{"compound": "Zn3MgSTe3", "space_group": "Amm2", "system": "+2% uniaxial strain along [100]", "method": "GGA-PBEsol", "calculated energy gap [eV]": 0.4}
{"compound": "VLuN2", "space_group": "P63/mmc", "system": "on the lattice of LuNbN2", "method": "optB88-vdW", "remark": "doubtful: the gap is so narrow that the bands may be crossed or inverted", "calculated energy gap [eV]": 0.1}
{"compound": "Ag3NiPt2", "space_group": "C2/m", "method": "GGA-PBEsol", "calculated energy gap [eV]": 0.0}
{"compound": "layered perovskite MoSr2O4", "space_group": "I4/mmm", "system": "+2% uniaxial strain along [001]", "method": "HSE", "calculated energy gap [eV]": 0.0, "experimental value": "unstrained MoSr2O4 (I4/mmm): band gap = 0 eV (a metal, no gap)"}